First-principles data

## rock-salt NaBr [Fm-3m], -1% biaxial strain parallel to (110)
SCAN results
theoretical direct band gap: 4.997 eV
measured: unstrained NaBr (Fm-3m): band gap 7.4 eV

## Ca3NSb [Pm-3m], [001] axis strained by +1.6%, remaining dimensions unchanged
HSE06 results
theoretical direct band gap: 1.083 eV

## ordered Ge0.25Si0.75 [P3m1]
PBEsol results
theoretical direct band gap: 0.629 eV

## BaCO3 [R3m]
r2SCAN results
theoretical direct band gap: 5.377 eV

## antifluorite Rb2Se [Fm-3m], -1.5% biaxial strain parallel to (001)
PBEsol results
theoretical direct band gap: 2.230 eV

## AgNO3 [R-3c]
PBE results
theoretical direct band gap: 1.788 eV

## BaAlGeH [P3m1]
HSE03 results
theoretical direct band gap: 1.579 eV

## CsCl-type RbI
GW (G₀W₀@PBE) results
theoretical direct band gap: 5.548 eV
measured: RbI (rocksalt, Fm-3m): band gap 6.1 eV

## ordered Mg0.5Hg0.5S [P-4m2], [001] axis strained by -3%, remaining dimensions unchanged
PBE0 results
theoretical direct band gap: 2.948 eV

## zinc-blende CdSe [F-43m]
HSE06 results
theoretical direct band gap: 1.232 eV
measured: band gap 1.7 eV (zincblende, 300 K)

## cubic AlP, P = 1.5 GPa
HSE06 results
theoretical direct band gap: 4.355 eV
measured: AlP (F-43m) at ambient pressure: smallest direct gap 3.6 eV (298 K)

## BN [P-6m2], under biaxial strain of -4.5% in the (0001) plane, other dimensions fixed
GW (G₀W₀@PBE) results
theoretical direct band gap: 6.625 eV
measured: BN (hexagonal (h-BN), P63/mmc): smallest direct gap 6.4 eV (film, 300 K, photocurrent spectroscopy)

## ScF3 [Pm-3m]
PBE results
theoretical direct band gap: 6.707 eV

## ordered Mg0.5Zn0.5O [P3m1], -2% biaxial strain parallel to (0001)
PBEsol results
theoretical direct band gap: 1.732 eV
measured: Mg0.5Zn0.5O (alloy, P63mc): band gap 4.5 eV (film)

## zinc-blende ZnSe, -1% biaxial strain parallel to (111)
HSEsol results
theoretical direct band gap: 2.401 eV
measured: unstrained ZnSe (F-43m): band gap 2.82 eV

## KTaO3 [Pm-3m], at 20 GPa
GW (G₀W₀@PBE) results
theoretical direct band gap: 4.214 eV
measured: KTaO3 (Pm-3m) at ambient pressure: smallest direct gap 4.15 eV (295 K, spectroscopic ellipsometry)

## PtK2 [Fm-3m]
HSE06 results
theoretical direct band gap: 2.336 eV

## rutile SnO2 [P42/mnm], under biaxial strain of +2.25% in the (001) plane, other dimensions fixed
LDA results
theoretical direct band gap: 0.677 eV
measured: unstrained SnO2 (P42/mnm): band gap 3.6 eV (300 K, optical)

## zinc-blende CdTe [F-43m], +0.5% biaxial strain in the (001) plane
HSE06@PBE results
theoretical direct band gap: 1.407 eV
measured: unstrained CdTe (F-43m): band gap 1.5 eV (single crystal, 300 K, photoacoustic absorption edge)

## ordered AlP0.75As0.25 [R3m]
PBE0 results
theoretical direct band gap: 3.705 eV

## KZnSb [P-6m2]
GW (G₀W₀@PBEsol) results
theoretical direct band gap: 1.279 eV

## cubic SrF2, P = 10 GPa
GW (G₀W₀@PBE) results
theoretical direct band gap: 10.89 eV

## 1T-SnSe2 [P-3m1]
GW (G₀W₀@PBE) results
theoretical direct band gap: 1.244 eV
measured: smallest direct gap 1.62 eV (CdI2 type, single crystal, 300 K, forbidden direct transitions, optical absorption edge)

## cubic Na2S, -2% biaxial strain parallel to (001)
AM05 results
theoretical direct band gap: 2.650 eV

## tetragonal SiS2 [I-42d]
HSE06@PBE results
theoretical direct band gap: 4.087 eV

## Al3PSb2 [P3m1]
GW (G₀W₀@LDA) results
theoretical direct band gap: 0.512 eV

## zinc-blende GaAs [F-43m], P = 0.5 GPa
GW (G₀W₀@PBE) results
theoretical direct band gap: 1.048 eV
measured: GaAs (F-43m) at ambient pressure: band gap 1.43 eV (bulk)

## half-Heusler LiZnP, -1% [001] uniaxial strain
rev-vdW-DF2 results
theoretical direct band gap: 1.387 eV

## wurtzite AlN [P63mc], [1-100] axis strained by +3%, remaining dimensions unchanged
PBEsol results
theoretical direct band gap: 3.774 eV
measured: unstrained AlN (adamantine, P63mc): band gap 6.2 eV (300 K)

## rock-salt PbTe [Fm-3m]
PBEsol results
theoretical direct band gap: 0.649 eV
measured: smallest direct gap 0.32 eV (rocksalt, 300 K)

## layered LiCoO2
PBE0 results
theoretical direct band gap: 5.076 eV

## zinc-blende BeTe, +0.8% biaxial strain parallel to (001)
GW (G₀W₀@PBE) results
theoretical direct band gap: 4.587 eV
measured: unstrained BeTe (zinc blende, F-43m): smallest direct gap 4.1 eV (300 K, optical reflection)